First-principles data

Within DFT (r2SCAN), the Mn-Sn compound MnSn₄ [Im-3m] is found to have a maximum magnetic moment on an individual atom of 3.71 μ_B, a magnetisation μ0M of 0.35 T, a spin polarization ratio at the Fermi energy (absolute value) of 27 % and a lowest energy among non-FM spin configurations, referenced to FM of 187 meV per magnetic atom. CoTe [P4/nmm] was studied in DFT (r2SCAN), where its maximum magnetic moment on an individual atom equals 1.64 μ_B, its magnetisation μ0M equals 0.00 T, its spin polarization ratio at the Fermi energy (absolute value) equals 0.00 % and its lowest energy among non-FM spin configurations, referenced to FM equals -22 meV per magnetic atom. NiGeO₃ [R-3] was studied in r2SCAN+U, where its maximum magnetic moment on an individual atom equals 1.70 μ_B, its magnetisation μ0M equals 0.00 T and its lowest energy among non-FM spin configurations, referenced to FM equals -3 meV per magnetic atom. CaFeN [P42/mmc] was studied in DFT (r2SCAN), where its maximum magnetic moment on an individual atom equals 2.27 μ_B, its magnetisation μ0M equals 0.00 T, its spin polarization ratio at the Fermi energy (absolute value) equals 0.00 % and its lowest energy among non-FM spin configurations, referenced to FM equals -408 meV per magnetic atom. CaCo₅O₁₀ (calcium cobalt oxide) [P-1] was studied in r2SCAN+U, where its maximum magnetic moment on an individual atom equals 0.96 μ_B and its magnetisation μ0M equals 0.00 T. Within DFT (r2SCAN), Mn₂Fe₂AsS [Cmcm] (remark: the magnetic order is undecided) is found to have a maximum magnetic moment on an individual atom of 4.32 μ_B, a magnetisation μ0M of 0.81 T, a spin polarization ratio at the Fermi energy (absolute value) of 62 % and a lowest energy among non-FM spin configurations, referenced to FM of -64 meV per magnetic atom. the La-Co-Sn compound LaCoSn [P4/nmm] was studied in DFT (r2SCAN), where its maximum magnetic moment on an individual atom equals 1.73 μ_B, its magnetisation μ0M equals 0.00 T, its spin polarization ratio at the Fermi energy (absolute value) equals 0.00 % and its lowest energy among non-FM spin configurations, referenced to FM equals -17 meV per magnetic atom. Lu2CuFeO6 [P21/c] was studied in r2SCAN+U, where its maximum magnetic moment on an individual atom equals 3.37 μ_B, its magnetisation μ0M equals 0.32 T and its lowest energy among non-FM spin configurations, referenced to FM equals -53 meV per magnetic atom. Within r2SCAN+U, CaCuO₂ (calcium copper oxide) [C2/m] is found to have a maximum magnetic moment on an individual atom of 0.66 μ_B, a magnetisation μ0M of 0.00 T and a lowest energy among non-FM spin configurations, referenced to FM of -3 meV per magnetic atom. In the lab, CaCuO2 (P4/mmm) shows an ordered moment of 0.51 μB (for Cu). Ca₃LaSi₄ (calcium lanthanum silicide) [Pmm2] was studied in DFT (r2SCAN), where its maximum magnetic moment on an individual atom equals 0.05 μ_B, its magnetisation μ0M equals 0.02 T and its spin polarization ratio at the Fermi energy (absolute value) equals 3 %. MgCoCrS₄ (magnesium cobalt chromium sulfide) [Imma] was studied in DFT (r2SCAN), where its maximum magnetic moment on an individual atom equals 2.73 μ_B, its magnetisation μ0M equals 0.00 T and its lowest energy among non-FM spin configurations, referenced to FM equals -9 meV per magnetic atom. Within r2SCAN+U, SrMg₃₀NiO₃₂ (strontium magnesium nickel oxide) [P4/mmm] (remark: the magnetic order is undecided) is found to have a maximum magnetic moment on an individual atom of 1.69 μ_B, a magnetisation μ0M of 0.04 T and a lowest energy among non-FM spin configurations, referenced to FM of 0.0 meV per magnetic atom. NiMn2O4 [P4122] was studied in r2SCAN+U, where its maximum magnetic moment on an individual atom equals 3.94 μ_B, its magnetisation μ0M equals 0.94 T and its lowest energy among non-FM spin configurations, referenced to FM equals -40 meV per magnetic atom. Measurements on NiMn2O4 (spinel, Fd-3m) find a saturation moment per atom of 0.25 μB. Ni₁₇O₄(AsO₆)₂(AsO₄)₄ [P2/m] was studied in r2SCAN+U, where its maximum magnetic moment on an individual atom equals 1.69 μ_B, its magnetisation μ0M equals 0.00 T and its lowest energy among non-FM spin configurations, referenced to FM equals -47 meV per magnetic atom. Within r2SCAN+U, Cr₃(P₂O₇)₂ [P-1] (remark: the magnetic order is undecided) is found to have a maximum magnetic moment on an individual atom of 3.05 μ_B, a magnetisation μ0M of 0.10 T and a lowest energy among non-FM spin configurations, referenced to FM of -2 meV per magnetic atom. Ca₂AgNi₂(AsO₄)₃ [P2₁/c] was studied in r2SCAN+U, where its maximum magnetic moment on an individual atom equals 1.73 μ_B, its magnetisation μ0M equals 0.00 T and its lowest energy among non-FM spin configurations, referenced to FM equals -4 meV per magnetic atom. Within DFT (r2SCAN), the Fe-Co-Ni compound Fe₄CoNi [P-3m1] is found to have a maximum magnetic moment on an individual atom of 3.04 μ_B, a magnetisation μ0M of 2.36 T, a spin polarization ratio at the Fermi energy (absolute value) of 57 % and a lowest energy among non-FM spin configurations, referenced to FM of 73 meV per magnetic atom. MnCrNbO6 [P312] was studied in DFT (r2SCAN), where its maximum magnetic moment on an individual atom equals 2.40 μ_B, its magnetisation μ0M equals 0.00 T and its lowest energy among non-FM spin configurations, referenced to FM equals -52 meV per magnetic atom. Within DFT (r2SCAN), the Zr-Nb-Pb compound Zr₄Nb₃Pb [Im-3m] is found to have a maximum magnetic moment on an individual atom of 0.50 μ_B, a magnetisation μ0M of 0.22 T, a spin polarization ratio at the Fermi energy (absolute value) of 15 % and a lowest energy among non-FM spin configurations, referenced to FM of 29 meV per magnetic atom. Within DFT (r2SCAN), Hf5MoAl2 [R-3m] is found to have a maximum magnetic moment on an individual atom of 0.72 μ_B, a magnetisation μ0M of 0.00 T, a spin polarization ratio at the Fermi energy (absolute value) of 0.00 % and a lowest energy among non-FM spin configurations, referenced to FM of -25 meV per magnetic atom. Within r2SCAN+U, BiCoRh₂O₅ (bismuth cobalt rhodium oxide) [Cmcm] is found to have a maximum magnetic moment on an individual atom of 2.48 μ_B, a magnetisation μ0M of 0.23 T, a spin polarization ratio at the Fermi energy (absolute value) of 84 % and a lowest energy among non-FM spin configurations, referenced to FM of 7 meV per magnetic atom. VMoO5 [P4/n] was studied in DFT (r2SCAN), where its maximum magnetic moment on an individual atom equals 0.65 μ_B, its magnetisation μ0M equals 0.00 T and its lowest energy among non-FM spin configurations, referenced to FM equals -15 meV per magnetic atom. Measurements on it find an ordered moment of 0.41 μB (for V, 2 K, neutron powder diffraction). Within r2SCAN+rVV10, the Ba-Pr-Cu compound Ba₂Pr₃Cu₄ [Immm] (remark: 4f moments left out) is found to have a maximum magnetic moment on an individual atom of 0.10 μ_B, a magnetisation μ0M of 0.00 T, a spin polarization ratio at the Fermi energy (absolute value) of 0.00 % and a lowest energy among non-FM spin configurations, referenced to FM of -57 meV per magnetic atom. Within r2SCAN+U, CuTa2O6 [Immm] is found to have a maximum magnetic moment on an individual atom of 0.70 μ_B, a magnetisation μ0M of 0.00 T and a lowest energy among non-FM spin configurations, referenced to FM of -5 meV per magnetic atom.